Calculated properties

DFT (LDA) gives an isolated sheet of VCrP2Se8 (C2, monoclinic) (layer count 2) a calculated bandgap of 0.00 eV.

optB88-vdW gives Cs2Pt3S4 (Fmmm) a V/N of 27.1 Å³/atom. Experiment gives Cs2Pt3S4 (Fmmm) a volume of 26.22 Å³/atom (diffraction).